Relaxed structures from a DFT study of Au on Mo's site in MoS2 (R3m)

They can include metastable forms and reference structures, such as a clean host or a free molecule. Learned potentials proposed many of the starting structures, and made any amorphous part.

A periodic cell (AuMo31S64, charge +1, atomic moments summing to 1.6 μB), relaxed in r2SCAN+rVV10:
96
Lattice="-12.7017 0 0 -6.3508 -11 0 -6.3508 -3.6667 12.3898" pbc="T T T"
Mo -9.594 -10.993 0.027
Mo -12.704 -5.497 0.014
Mo -7.912 -2.762 0.004
Mo -4.769 -2.752 0.008
Mo -11.04 -2.776 0.062
Mo -1.64 -2.758 0.063
Au -12.634 -0.351 0.324
S -15.919 -9.168 1.497
S -12.714 -9.149 1.541
S -9.514 -9.137 1.523
S -6.359 -9.136 1.465
S -7.927 -6.422 1.526
S -4.771 -6.425 1.522
S -14.296 -6.435 1.555
S -11.116 -6.425 1.556
S -12.697 -3.683 1.593
S -9.463 -3.725 1.582
S -6.342 -3.681 1.564
S -3.215 -3.708 1.584
S -7.889 -0.922 1.56
S -4.811 -0.917 1.572
S -10.848 -1.057 1.719
S -1.835 -1.021 1.736
S -19.048 -10.978 4.643
S -12.698 -10.976 4.65
S -17.462 -8.231 4.643
S -14.286 -8.23 4.646
S -11.109 -8.23 4.646
S -7.934 -8.231 4.644
S -15.875 -5.481 4.641
S -12.696 -5.48 4.641
S -9.521 -5.481 4.643
S -6.348 -5.481 4.642
S -14.288 -2.732 4.647
S -11.107 -2.733 4.648
S -7.932 -2.725 4.647
S -4.762 -2.726 4.646
S -15.867 -10.974 4.652
S -9.529 -10.975 4.651
Mo -19.05 -12.814 6.195
Mo -15.872 -12.812 6.2
Mo -12.698 -12.809 6.203
Mo -9.526 -12.813 6.199
Mo -17.462 -10.062 6.199
Mo -14.285 -10.058 6.205
Mo -11.111 -10.058 6.204
Mo -7.935 -10.063 6.199
Mo -15.876 -7.312 6.197
Mo -12.697 -7.309 6.197
Mo -9.52 -7.311 6.198
Mo -6.348 -7.314 6.197
Mo -14.287 -4.563 6.195
Mo -11.109 -4.563 6.198
Mo -7.935 -4.562 6.196
Mo -4.761 -4.564 6.196
S -12.698 -5.476 7.749
S -19.049 -10.982 7.75
S -15.874 -10.978 7.757
S -12.697 -10.975 7.756
S -9.521 -10.98 7.756
S -17.463 -8.228 7.753
S -14.286 -8.222 7.752
S -11.108 -8.223 7.753
S -7.934 -8.229 7.753
S -15.873 -5.478 7.75
S -9.52 -5.477 7.753
S -6.347 -5.481 7.751
S -14.285 -2.733 7.75
S -11.112 -2.731 7.751
S -7.935 -2.731 7.754
S -4.76 -2.732 7.753
S -12.71 -12.643 10.705
S -22.236 -12.855 10.801
S -19.059 -12.823 10.814
S -15.89 -12.843 10.815
S -20.629 -10.068 10.828
S -17.48 -10.068 10.828
S -14.306 -10.019 10.795
S -11.092 -10.015 10.795
S -15.865 -7.338 10.845
S -12.688 -7.316 10.821
S -9.516 -7.319 10.849
S -17.332 -4.648 10.831
S -14.247 -4.602 10.826
S -11.118 -4.588 10.834
S -19.048 -7.294 10.897
S -7.959 -4.573 10.922
Mo -14.292 -11.862 12.302
Mo -11.145 -11.863 12.287
Mo -19.049 -14.655 12.381
Mo -20.653 -11.915 12.366
Mo -17.472 -11.906 12.372
Mo -22.22 -9.163 12.387
Mo -15.878 -9.168 12.384
Mo -12.697 -9.146 12.363
Mo -15.814 -3.7 12.376

A periodic cell (AuMo15S32, charge -3), relaxed in r2SCAN+rVV10:
48
Lattice="6.3508 -3.6667 -6.1949 0 7.3333 -6.1949 6.3508 3.6667 6.1949" pbc="T T T"
S 6.297 -1.649 -7.82
S 4.78 0.945 -7.79
S 3.208 3.633 -7.751
S 6.361 3.644 -7.769
S 7.922 6.389 -7.777
S 4.747 6.379 -7.709
S 1.511 6.339 -7.493
Mo 3.227 1.814 -6.207
Mo 6.362 1.829 -6.205
Mo 4.794 4.535 -6.175
Mo 7.948 4.553 -6.222
Mo 6.36 7.285 -6.186
Mo 7.896 -0.867 -6.127
Mo 1.667 4.399 -6.106
Mo 3.224 7.213 -6.087
S 9.541 3.655 -4.664
S 7.983 6.382 -4.664
S 11.189 6.405 -4.739
S 4.769 0.935 -4.631
S 7.961 0.972 -4.618
S 3.264 3.553 -4.589
S 6.395 3.649 -4.638
S 4.844 6.348 -4.584
S 6.285 -1.582 -4.516
S 1.919 6.059 -4.327
S 9.518 1.816 -1.576
S 7.942 4.55 -1.559
S 3.174 7.285 -1.581
S 4.695 10 -1.642
S 3.107 1.746 -1.462
S 6.313 1.791 -1.542
S 1.589 4.543 -1.54
S 4.753 4.515 -1.548
S 6.387 7.284 -1.54
Mo 9.506 -0.023 -0.068
Mo 4.76 8.179 -0.054
Mo 4.74 2.693 0.03
Mo 7.927 2.708 -0.015
Mo 11.049 2.833 -0.028
Mo 6.34 5.449 0
Mo 3.174 5.482 -0.006
Au 0.423 0.25 0.386
S 9.52 1.79 1.512
S 7.949 4.542 1.541
S 6.306 7.278 1.541
S 3.155 1.795 1.599
S 6.356 1.793 1.56
S 4.756 4.538 1.56

A periodic cell (AuMo31S64, charge -3), relaxed in r2SCAN+rVV10 with forces of up to 0.12 eV/Å left:
96
Lattice="-12.7017 0 0 -6.3508 -11 0 -6.3508 -3.6667 12.3898" pbc="T T T"
Mo -14.312 -8.263 0.024
Mo -12.712 -5.516 0.003
Mo -3.183 -5.484 0.001
Mo -7.915 -2.762 0.02
Mo -6.345 -0.013 0.004
Mo -4.802 -8.156 0.052
Mo -11.036 -2.886 0.09
Mo -9.477 -0.074 0.094
Au -18.632 -10.708 0.351
S -9.523 -9.178 1.498
S -11.109 -6.424 1.545
S -12.742 -3.684 1.549
S -3.163 -3.639 1.537
S -4.725 -0.91 1.529
S -1.525 -0.885 1.455
S -15.897 -9.165 1.591
S -12.701 -9.171 1.556
S -14.299 -6.42 1.561
S -7.945 -6.362 1.564
S -4.75 -6.329 1.574
S -9.447 -3.737 1.612
S -6.317 -3.651 1.56
S -7.864 -0.947 1.6
S -6.411 -8.888 1.667
S -10.806 -1.202 1.856
S -19.056 -10.997 4.634
S -15.874 -11 4.64
S -12.701 -10.993 4.635
S -9.527 -10.998 4.637
S -17.467 -8.24 4.643
S -14.292 -8.244 4.641
S -11.114 -8.244 4.644
S -7.949 -8.242 4.648
S -15.882 -5.492 4.639
S -12.704 -5.495 4.645
S -9.534 -5.5 4.647
S -6.361 -5.494 4.646
S -11.116 -2.759 4.647
S -14.294 -2.744 4.637
S -7.946 -2.748 4.646
S -4.77 -2.743 4.643
Mo -19.057 -12.83 6.195
Mo -15.881 -12.83 6.199
Mo -12.708 -12.824 6.199
Mo -9.531 -12.83 6.196
Mo -17.465 -10.08 6.191
Mo -14.29 -10.08 6.195
Mo -11.118 -10.081 6.196
Mo -7.942 -10.081 6.195
Mo -15.881 -7.323 6.197
Mo -12.707 -7.329 6.198
Mo -9.532 -7.327 6.206
Mo -6.357 -7.328 6.199
Mo -14.297 -4.577 6.197
Mo -11.117 -4.584 6.207
Mo -7.949 -4.581 6.205
Mo -4.769 -4.577 6.196
S -19.051 -10.996 7.747
S -15.88 -10.994 7.754
S -12.706 -10.993 7.753
S -9.529 -11 7.754
S -17.466 -8.247 7.75
S -14.295 -8.246 7.751
S -11.123 -8.248 7.757
S -7.941 -8.249 7.759
S -15.887 -5.491 7.758
S -12.712 -5.497 7.757
S -9.53 -5.496 7.768
S -6.356 -5.494 7.761
S -14.294 -2.744 7.753
S -11.119 -2.744 7.759
S -7.942 -2.746 7.762
S -4.771 -2.744 7.757
S -12.758 -12.616 10.745
S -8.005 -4.63 10.741
S -19.088 -12.837 10.845
S -15.889 -12.815 10.812
S -20.655 -10.108 10.847
S -17.467 -10.081 10.834
S -11.119 -10.067 10.836
S -14.288 -10.015 10.795
S -9.535 -7.35 10.808
S -15.854 -7.331 10.835
S -12.699 -7.318 10.824
S -11.14 -4.582 10.802
S -22.289 -12.878 10.918
S -19.019 -7.343 10.859
S -14.299 -4.588 10.866
S -17.526 -4.627 11.067
Mo -7.947 -6.453 12.337
Mo -9.555 -3.659 12.317
Mo -17.479 -11.92 12.376
Mo -14.354 -11.792 12.355
Mo -15.842 -9.148 12.382
Mo -12.698 -9.131 12.382
Mo -11.109 -6.41 12.366

A periodic cell (AuMo15S32, charge -3), relaxed in r2SCAN+rVV10:
48
Lattice="6.3508 -3.6667 -6.1949 0 7.3333 -6.1949 6.3508 3.6667 6.1949" pbc="T T T"
Au 6.382 4.053 -11.558
S 6.351 3.669 -7.795
S 6.351 -1.736 -7.684
S 4.769 0.895 -7.731
S 7.933 0.892 -7.725
Mo 6.351 1.874 -6.21
Mo 4.772 4.572 -6.235
Mo 7.933 4.574 -6.236
Mo 3.213 7.251 -6.179
Mo 6.352 7.302 -6.198
Mo 9.487 7.259 -6.187
Mo 7.91 -0.854 -6.091
Mo 4.784 -0.85 -6.101
S 3.168 3.653 -4.683
S 6.352 3.689 -4.664
S 9.54 3.661 -4.684
S 4.728 1.038 -4.638
S 7.973 1.042 -4.636
S 1.691 6.269 -4.608
S 11.031 6.295 -4.618
S 4.799 6.369 -4.635
S 7.91 6.371 -4.637
S 6.342 -1.243 -4.276
S 4.76 -0.923 -1.572
S 7.939 -0.925 -1.576
S 4.75 4.522 -1.583
S 7.947 4.524 -1.585
S 3.154 7.307 -1.618
S 6.349 7.279 -1.626
S 9.55 7.304 -1.621
S 7.971 10.042 -1.565
S 4.736 10.051 -1.566
S 3.096 1.795 -1.479
S 6.347 1.814 -1.546
S 9.599 1.799 -1.488
Mo 4.762 8.167 -0.08
Mo 7.946 8.158 -0.08
Mo 4.747 2.718 0.012
Mo 7.954 2.719 0.008
Mo 3.182 5.511 -0.037
Mo 6.35 5.457 -0.048
Mo 9.523 5.51 -0.041
S 4.768 4.567 1.533
S 7.934 4.566 1.531
S 6.351 7.293 1.479
S 3.172 1.789 1.576
S 6.352 1.812 1.557
S 9.531 1.789 1.567

A periodic cell (AuMo15S32, charge -3), relaxed in r2SCAN+rVV10 with forces of up to 0.27 eV/Å left:
48
Lattice="6.3508 -3.6667 -6.1949 0 7.3333 -6.1949 6.3508 3.6667 6.1949" pbc="T T T"
Au 6.048 3.405 -11.598
S 6.348 3.652 -7.792
S 1.642 6.405 -7.759
S 7.947 6.4 -7.754
S 11.067 6.391 -7.66
Mo 4.784 -0.864 -6.203
Mo 3.209 1.845 -6.206
Mo 6.357 1.83 -6.235
Mo 1.676 4.587 -6.18
Mo 4.777 4.572 -6.231
Mo 7.899 4.558 -6.211
Mo 11.041 4.562 -6.097
Mo 9.437 7.289 -6.121
S 7.945 0.892 -4.685
S 6.333 3.644 -4.662
S 4.772 6.42 -4.679
S 6.39 -1.742 -4.644
S 4.784 0.943 -4.646
S 3.231 3.647 -4.638
S 9.44 3.561 -4.639
S 1.782 6.375 -4.594
S 7.813 6.385 -4.635
S 10.597 6.125 -4.306
S 4.793 -0.925 -1.615
S 6.4 1.838 -1.583
S 0.003 1.887 -1.589
S 3.211 1.851 -1.627
S 1.596 4.602 -1.619
S 4.805 4.618 -1.588
S 7.949 4.597 -1.551
S 11.118 4.577 -1.572
S 9.523 7.338 -1.563
S 9.571 1.788 -1.508
S 3.188 7.34 -1.539
S 6.344 7.419 -1.488
Mo 3.26 0.04 -0.078
Mo 1.646 2.777 -0.088
Mo 4.789 2.764 -0.055
Mo 6.344 -0.018 -0.04
Mo 7.966 2.748 -0.004
Mo 3.166 5.477 -0.04
Mo 6.367 5.526 0.007
S 3.205 1.849 1.476
S 6.353 1.833 1.519
S 4.774 4.577 1.525
S 7.957 4.589 1.544
S 9.551 1.833 1.553
S 6.375 7.356 1.572

A periodic cell (AuMo31S64, charge -2, atomic moments summing to 0.9 μB), relaxed in r2SCAN+rVV10:
96
Lattice="-12.7017 0 0 -6.3508 -11 0 -6.3508 -3.6667 12.3898" pbc="T T T"
Mo -9.581 -11.003 0.049
Mo -11.125 -8.247 0.008
Mo -12.712 -5.498 0.007
Mo -3.197 -5.483 -0.001
Mo -1.626 -2.783 0.048
Mo -4.778 -2.748 0.013
Mo -6.355 -0.01 0
S -15.896 -9.168 1.504
S -6.415 -9.104 1.479
S -14.301 -6.42 1.55
S -11.103 -0.99 1.479
S -12.717 -9.161 1.551
S -9.537 -9.154 1.557
S -11.108 -6.404 1.551
S -7.94 -6.37 1.582
S -4.773 -6.382 1.56
S -12.705 -3.67 1.555
S -9.497 -3.674 1.58
S -6.362 -3.663 1.556
S -3.208 -3.685 1.579
S -1.701 -0.975 1.646
S -7.922 -0.928 1.56
S -4.802 -0.922 1.579
S -19.058 -10.995 4.623
S -15.884 -10.997 4.625
S -12.705 -10.995 4.626
S -9.53 -10.996 4.621
S -17.472 -8.246 4.626
S -14.295 -8.245 4.622
S -11.116 -8.244 4.621
S -7.939 -8.244 4.626
S -15.881 -5.494 4.626
S -12.705 -5.493 4.622
S -9.527 -5.493 4.625
S -6.353 -5.493 4.631
S -14.295 -2.744 4.621
S -11.115 -2.741 4.626
S -7.941 -2.744 4.631
S -4.767 -2.744 4.629
Mo -19.058 -12.827 6.179
Mo -15.88 -12.827 6.184
Mo -12.706 -12.827 6.185
Mo -9.53 -12.827 6.179
Mo -17.471 -10.079 6.183
Mo -14.296 -10.077 6.179
Mo -11.117 -10.076 6.18
Mo -7.944 -10.079 6.179
Mo -15.881 -7.329 6.18
Mo -12.706 -7.328 6.176
Mo -9.53 -7.325 6.178
Mo -6.355 -7.327 6.184
Mo -14.293 -4.577 6.18
Mo -11.116 -4.577 6.177
Mo -7.944 -4.577 6.184
Mo -4.766 -4.577 6.185
S -19.059 -10.995 7.736
S -15.881 -10.994 7.739
S -12.706 -10.989 7.735
S -9.531 -10.994 7.737
S -17.469 -8.245 7.739
S -14.292 -8.244 7.732
S -11.117 -8.24 7.733
S -7.944 -8.244 7.737
S -15.878 -5.496 7.736
S -12.702 -5.495 7.733
S -9.53 -5.493 7.74
S -6.357 -5.493 7.744
S -14.293 -2.745 7.736
S -11.119 -2.746 7.737
S -7.943 -2.746 7.744
S -4.766 -2.744 7.741
S -12.755 -12.645 10.749
S -17.341 -4.708 10.749
S -22.216 -12.818 10.82
S -19.049 -12.829 10.837
S -20.642 -10.07 10.837
S -17.465 -10.076 10.848
S -14.302 -10.027 10.793
S -11.107 -10.005 10.799
S -15.843 -7.356 10.793
S -12.694 -7.319 10.83
S -9.532 -7.313 10.849
S -14.227 -4.602 10.799
S -15.898 -12.856 10.866
S -19.091 -7.329 10.864
S -11.107 -4.583 10.851
S -7.959 -4.587 10.911
Au -24.913 -14.372 12.257
Mo -11.104 -11.793 12.347
Mo -15.776 -3.705 12.347
Mo -20.644 -11.91 12.378
Mo -14.372 -11.79 12.374
Mo -15.848 -9.139 12.387
Mo -12.711 -9.145 12.38
Mo -17.409 -6.535 12.373
Mo -14.284 -6.419 12.38

A periodic cell (AuMo15S32, charge -2, atomic moments summing to 0.9 μB), relaxed in r2SCAN+rVV10:
48
Lattice="6.3508 -3.6667 -6.1949 0 7.3333 -6.1949 6.3508 3.6667 6.1949" pbc="T T T"
S 10.726 6.175 -8.028
S 4.768 0.996 -7.773
S 7.954 0.973 -7.765
S 9.464 3.619 -7.766
S 3.193 3.697 -7.751
S 6.323 3.685 -7.769
Mo 4.829 -0.835 -6.234
Mo 9.514 1.848 -6.189
Mo 3.196 1.869 -6.201
Mo 6.356 1.872 -6.2
Mo 1.658 4.61 -6.165
Mo 4.773 4.605 -6.187
Mo 7.899 4.587 -6.215
Mo 11.039 4.576 -6.247
S 6.387 -1.742 -4.693
S 4.772 0.95 -4.651
S 9.503 3.675 -4.663
S 7.937 6.432 -4.676
S 7.944 0.978 -4.612
S 3.208 3.672 -4.62
S 6.35 3.688 -4.636
S 10.948 6.346 -4.639
S 1.671 6.414 -4.613
S 4.8 6.44 -4.618
S 4.749 -0.89 -1.552
S 7.829 -0.923 -1.595
S 6.36 1.863 -1.56
S 9.565 1.865 -1.592
S 0.075 2.072 -1.645
S 7.949 4.62 -1.558
S 1.651 -0.896 -1.547
S 3.211 1.863 -1.525
S 4.783 4.614 -1.547
S 6.376 7.387 -1.545
Mo 9.481 -0.054 -0.105
Mo 6.343 0.019 -0.012
Mo 3.236 0.053 0.046
Mo 4.794 2.783 0.013
Mo 7.972 2.766 -0.03
Mo 1.66 2.854 0.008
Mo 6.367 5.539 -0.003
S 9.597 1.811 1.466
S 6.403 1.857 1.547
S 7.956 4.596 1.541
S 6.336 7.413 1.516
S 3.193 1.877 1.555
S 4.791 4.622 1.567
Au 5.985 3.637 5.599

A periodic cell (AuMo31S64, charge -2, atomic moments summing to 0.8 μB), relaxed in r2SCAN+rVV10:
96
Lattice="-12.7017 0 0 -6.3508 -11 0 -6.3508 -3.6667 12.3898" pbc="T T T"
Mo -12.728 -10.999 0.038
Mo -11.098 -8.253 0.012
Mo -7.895 -8.188 0.032
Mo -12.702 -5.476 0.017
Mo -9.521 -5.488 0.025
Mo -6.362 -5.491 0.046
Mo -3.193 -5.507 0.042
Mo -7.946 -2.752 0.046
Mo -4.819 -2.774 0.018
Mo -11.052 -2.737 0.042
Mo -15.821 -10.96 0.101
Mo -17.403 -8.196 0.102
Mo -14.266 -8.231 0.063
S -9.479 -9.215 1.515
S -12.73 -3.597 1.524
S -12.661 -9.16 1.595
S -15.84 -9.14 1.645
S -6.337 -9.088 1.604
S -14.269 -6.378 1.599
S -11.117 -6.414 1.566
S -7.953 -6.398 1.596
S -4.76 -6.374 1.629
S -9.521 -3.677 1.601
S -6.369 -3.668 1.602
S -3.202 -3.665 1.562
S -1.735 -0.991 1.552
S -11.067 -0.928 1.603
S -7.916 -0.922 1.624
S -4.782 -0.924 1.558
S -19.044 -10.989 4.604
S -15.869 -10.991 4.605
S -12.691 -10.993 4.609
S -9.513 -10.995 4.609
S -17.458 -8.239 4.606
S -14.281 -8.241 4.605
S -11.107 -8.249 4.598
S -7.921 -8.246 4.599
S -15.871 -5.487 4.608
S -12.701 -5.489 4.597
S -9.521 -5.492 4.589
S -6.341 -5.491 4.611
S -14.283 -2.733 4.607
S -11.106 -2.729 4.598
S -7.93 -2.738 4.608
S -4.752 -2.739 4.615
Mo -9.52 -7.329 6.145
Mo -11.112 -4.572 6.144
Mo -19.043 -12.821 6.162
Mo -12.693 -12.823 6.166
Mo -9.515 -12.821 6.168
Mo -17.456 -10.073 6.161
Mo -14.282 -10.074 6.16
Mo -11.105 -10.075 6.162
Mo -7.928 -10.073 6.163
Mo -15.87 -7.321 6.161
Mo -12.693 -7.323 6.154
Mo -6.344 -7.324 6.162
Mo -14.284 -4.571 6.161
Mo -7.936 -4.576 6.157
Mo -4.754 -4.572 6.167
Mo -9.518 -1.823 6.16
S -19.041 -10.989 7.719
S -15.868 -10.99 7.718
S -12.694 -10.989 7.718
S -9.515 -10.988 7.723
S -17.455 -8.239 7.718
S -14.278 -8.238 7.713
S -11.105 -8.239 7.709
S -7.934 -8.236 7.716
S -15.867 -5.491 7.718
S -12.692 -5.489 7.708
S -9.54 -5.502 7.682
S -6.351 -5.488 7.72
S -14.277 -2.74 7.722
S -11.104 -2.745 7.713
S -7.932 -2.746 7.719
S -4.755 -2.74 7.726
S -8.411 -4.857 10.54
S -15.847 -12.825 10.847
S -9.622 -7.423 10.845
S -11.248 -4.611 10.842
S -22.207 -12.816 10.93
S -19.058 -12.825 10.874
S -12.647 -12.704 10.853
S -20.641 -10.081 10.877
S -17.465 -10.076 10.861
S -11.117 -10.089 10.884
S -14.29 -10.049 10.857
S -19.038 -7.302 10.856
S -15.861 -7.333 10.86
S -12.743 -7.348 10.861
S -17.365 -4.587 10.856
S -14.315 -4.572 10.885
Au -6.719 -3.838 11.769
Mo -8.04 -6.436 12.333
Mo -9.595 -3.737 12.325

A periodic cell (AuMo31S64, atomic moments summing to 2.6 μB), relaxed in r2SCAN+rVV10 with forces of up to 0.12 eV/Å left:
96
Lattice="-12.7017 0 0 -6.3508 -11 0 -6.3508 -3.6667 12.3898" pbc="T T T"
Mo -14.291 -8.25 0.009
Mo -12.703 -5.499 0.009
Mo -9.52 -5.498 0.001
Mo -3.179 -5.496 0.004
Mo -7.925 -2.757 0.015
Mo -6.349 -0.005 0.004
Mo -11.051 -2.774 0.051
Mo -9.473 -0.04 0.05
S -9.531 -9.163 1.52
S -6.324 -9.109 1.509
S -1.62 -0.974 1.526
S -15.891 -9.168 1.556
S -12.705 -9.162 1.56
S -14.29 -6.418 1.565
S -11.118 -6.416 1.558
S -7.936 -6.393 1.563
S -4.766 -6.378 1.573
S -12.706 -3.659 1.561
S -9.488 -3.702 1.582
S -6.346 -3.67 1.563
S -3.213 -3.684 1.575
S -7.891 -0.933 1.583
S -4.78 -0.93 1.566
S -10.958 -1.005 1.662
S -19.056 -11.003 4.64
S -15.881 -11.003 4.633
S -12.705 -11.002 4.635
S -9.525 -11.003 4.637
S -17.475 -8.254 4.636
S -14.295 -8.254 4.632
S -11.116 -8.252 4.635
S -7.941 -8.255 4.642
S -15.884 -5.501 4.63
S -12.704 -5.502 4.634
S -9.532 -5.504 4.641
S -6.357 -5.504 4.64
S -11.118 -2.756 4.635
S -7.946 -2.754 4.636
S -4.768 -2.751 4.637
S -14.295 -2.748 4.635
Mo -17.469 -10.088 6.19
Mo -14.296 -10.085 6.189
Mo -11.116 -10.085 6.187
Mo -7.941 -10.087 6.197
Mo -15.884 -7.334 6.184
Mo -12.707 -7.337 6.186
Mo -9.531 -7.338 6.194
Mo -6.356 -7.336 6.195
Mo -14.297 -4.587 6.184
Mo -11.12 -4.586 6.194
Mo -7.944 -4.587 6.193
Mo -4.768 -4.585 6.189
Mo -12.706 -1.837 6.19
Mo -9.533 -1.836 6.188
Mo -6.356 -1.836 6.188
Mo -3.182 -1.835 6.191
S -19.054 -11.006 7.748
S -15.881 -11.003 7.746
S -12.702 -11.002 7.736
S -9.532 -11.004 7.748
S -17.466 -8.252 7.744
S -11.122 -8.253 7.743
S -14.297 -8.25 7.74
S -15.882 -5.502 7.74
S -12.712 -5.504 7.742
S -9.531 -5.503 7.749
S -6.352 -5.501 7.747
S -14.295 -2.756 7.743
S -11.119 -2.752 7.747
S -7.944 -2.754 7.744
S -4.77 -2.75 7.746
S -7.942 -8.253 7.751
S -12.673 -12.666 10.74
S -19.067 -12.831 10.837
S -15.906 -12.815 10.826
S -20.635 -10.086 10.842
S -17.475 -10.072 10.835
S -14.297 -10.028 10.805
S -11.104 -10.026 10.807
S -9.566 -7.366 10.808
S -15.865 -7.335 10.849
S -12.713 -7.327 10.83
S -8.064 -4.678 10.76
S -14.283 -4.593 10.849
S -11.174 -4.598 10.809
S -22.229 -12.863 10.863
S -19.029 -7.314 10.87
S -17.403 -4.62 10.893
Au -13.129 -14.417 12.269
Mo -17.481 -11.908 12.384
Mo -14.318 -11.819 12.36
Mo -11.077 -11.822 12.371
Mo -12.703 -9.148 12.384
Mo -8.004 -6.492 12.382
Mo -11.131 -6.423 12.386
Mo -9.626 -3.688 12.358

A periodic cell (AuMo15S32, charge +2, atomic moments summing to 0.7 μB), relaxed in r2SCAN+rVV10 with forces of up to 0.18 eV/Å left:
48
Lattice="6.3508 -3.6667 -6.1949 0 7.3333 -6.1949 6.3508 3.6667 6.1949" pbc="T T T"
S 10.911 6.341 -7.856
S 3.207 3.648 -7.771
S 6.351 3.683 -7.758
S 9.491 3.657 -7.764
S 6.345 -1.671 -7.722
S 4.755 0.954 -7.713
S 7.941 0.962 -7.718
Mo 3.161 1.86 -6.18
Mo 6.349 1.886 -6.172
Mo 9.537 1.862 -6.181
Mo 1.629 4.593 -6.241
Mo 4.775 4.605 -6.206
Mo 7.922 4.605 -6.197
Mo 11.068 4.594 -6.224
Mo 9.482 7.321 -6.189
Mo 4.787 -0.835 -6.109
Mo 7.915 -0.833 -6.123
S 3.175 3.7 -4.651
S 1.657 6.402 -4.672
S 4.739 1.012 -4.603
S 7.96 1.008 -4.608
S 6.344 3.713 -4.629
S 9.517 3.691 -4.642
S 4.771 6.431 -4.64
S 7.908 6.427 -4.625
S 11.007 6.376 -4.617
S 6.354 -1.597 -4.52
S 1.802 -1.006 -1.703
S 4.816 -0.894 -1.576
S 7.896 -0.891 -1.562
S 6.343 7.333 -1.575
S 3.144 1.878 -1.524
S 6.354 1.876 -1.542
S 9.557 1.867 -1.503
S 4.763 4.595 -1.544
S 7.936 4.589 -1.54
Mo 3.215 -0.009 -0.03
Mo 6.349 0.039 0.003
Mo 4.759 2.772 0.018
Mo 7.942 2.771 0.029
Mo 6.35 5.52 -0.002
S 6.352 7.385 1.518
S 3.159 1.834 1.56
S 9.54 1.837 1.582
S 6.345 1.859 1.578
S 4.776 4.606 1.573
S 7.922 4.611 1.579
Au 6.367 3.495 5.798

A periodic cell (AuMo15S32, charge +2, net moment 1 μB), relaxed in HSE06 with forces of up to 0.16 eV/Å left:
48
Lattice="6.3508 -3.6667 -6.1949 0 7.3333 -6.1949 6.3508 3.6667 6.1949" pbc="T T T"
S 6.352 -1.59 -7.857
S 4.748 0.96 -7.753
S 7.966 1.013 -7.771
S 1.744 6.313 -7.847
S 6.36 3.68 -7.739
S 9.523 3.68 -7.702
S 7.947 6.406 -7.703
S 11.102 6.406 -7.607
Mo 7.957 -0.801 -6.257
Mo 3.266 7.289 -6.259
Mo 4.739 -0.833 -6.219
Mo 6.353 1.852 -6.207
Mo 4.769 4.584 -6.207
Mo 7.918 4.574 -6.167
Mo 11.065 4.549 -6.109
Mo 9.487 7.263 -6.096
S 6.354 -1.741 -4.733
S 4.763 0.945 -4.662
S 7.944 0.942 -4.662
S 3.187 3.661 -4.659
S 1.611 6.389 -4.748
S 4.766 6.41 -4.658
S 9.473 3.615 -4.609
S 6.326 3.662 -4.649
S 7.86 6.397 -4.608
S 10.926 6.301 -4.514
S 4.837 -0.933 -1.579
S 3.208 1.859 -1.573
S 9.539 7.308 -1.559
S 6.373 1.834 -1.545
S 9.535 1.796 -1.49
S 4.775 4.591 -1.537
S 7.927 4.563 -1.522
S 6.318 7.327 -1.504
Au 0.415 0.271 -0.2
Mo 6.346 0.006 0.002
Mo 7.936 2.729 0.018
Mo 4.783 2.751 -0.016
Mo 3.183 5.502 0.008
Mo 6.345 5.489 0.016
Mo 9.525 5.501 -0.006
Mo 7.967 8.17 -0.022
S 3.167 1.83 1.475
S 6.338 1.835 1.549
S 4.766 4.563 1.546
S 7.942 4.572 1.545
S 9.551 1.845 1.555
S 6.37 7.318 1.556

A periodic cell (AuMo15S32, charge +1), relaxed in HSE06:
48
Lattice="6.3508 -3.6667 -6.1949 0 7.3333 -6.1949 6.3508 3.6667 6.1949" pbc="T T T"
S 6.32 -1.613 -7.844
S 7.957 1.002 -7.767
S 1.75 6.282 -7.847
S 4.837 6.393 -7.773
S 6.365 3.676 -7.731
S 9.524 3.682 -7.693
S 7.949 6.405 -7.696
S 11.115 6.423 -7.603
Mo 7.935 -0.815 -6.256
Mo 3.263 7.276 -6.258
Mo 3.18 1.836 -6.199
Mo 6.347 1.845 -6.204
Mo 9.524 1.832 -6.183
Mo 4.77 4.58 -6.204
Mo 7.923 4.575 -6.16
Mo 6.34 7.327 -6.188
Mo 11.057 4.552 -6.098
Mo 9.471 7.305 -6.104
S 6.314 -1.779 -4.758
S 1.603 6.364 -4.758
S 7.933 0.928 -4.661
S 4.763 6.403 -4.653
S 4.76 0.947 -4.647
S 9.473 3.615 -4.605
S 3.199 3.65 -4.645
S 6.329 3.657 -4.649
S 7.875 6.399 -4.607
S 10.945 6.31 -4.504
S 3.191 1.849 -1.57
S 11.097 4.629 -1.57
S 9.556 7.296 -1.571
S 6.359 1.829 -1.535
S 9.501 1.795 -1.494
S 4.767 4.587 -1.531
S 7.922 4.574 -1.519
S 6.299 7.335 -1.49
Au 0.431 0.248 -0.207
Mo 4.764 2.745 -0.013
Mo 7.922 2.743 0.02
Mo 11.05 2.849 -0.023
Mo 6.339 5.488 0.021
Mo 7.994 8.146 -0.024
S 3.147 1.818 1.474
S 6.326 1.831 1.546
S 4.755 4.558 1.548
S 7.939 4.582 1.547
S 9.521 1.848 1.558
S 6.36 7.322 1.556
